Computed values

crystal & space group & system & method & remark & result & measured \\
\hline
tetragonal VNbO$_{4}$ & P$\bar{4}$2$_{1}$m & - & LAK & - & largest spin moment on one atom 1.789 μB & - \\
monoclinic vanadium dioxide & P2$_{1}$/c & - & HSE06+D3(BJ)-ATM & - & largest spin moment on one atom 0.842 μB & - \\
tetragonal Ba$_{2}$VNbO$_{6}$ & P4/mmm & under uniaxial strain of +1.5% in the [001] direction & MS2 & doubtful & largest spin moment on one atom 1.630 μB & - \\
rhombohedral InCrO$_{3}$ & R3c & (10$\bar{1}$0) in-plane biaxial strain of +2% & vdW-DF2 & - & largest spin moment on one atom 2.826 μB & unstrained InCrO3 (Pnma): ordered moment 2.5 μB (for Cr, 1.5 K, neutron powder diffraction) \\
manganese iodide & - & 2D sheet, with the lattice vectors of CrI$_{2}$ & PBE & - & largest spin moment on one atom 4.453 μB & - \\
rhombohedral potassium chromium disulfide & R$\bar{3}$m & ε$_{biax}$ = -3.6% in the (0001) plane, all other strains zero & LDA & - & largest spin moment on one atom 2.835 μB & unstrained KCrS2 (R-3m): ordered moment 3.04 μB (powder, for Cr, neutron diffraction) \\
tetragonal LaCo$_{2}$In$_{7}$ & I4/mmm & - & PBE & - & largest spin moment on one atom 0.460 μB & - \\
O3-type NaCrS2 & R-3m & -3% biaxial strain in the (0001) plane & PBE & - & largest spin moment on one atom 2.685 μB; energy relative to the unstrained cell 15.44 meV/atom; mean in-plane stress, positive in tension -4.704 GPa & unstrained NaCrS2 (R-3m): ordered moment 2.48 μB (for Cr, powder neutron diffraction) \\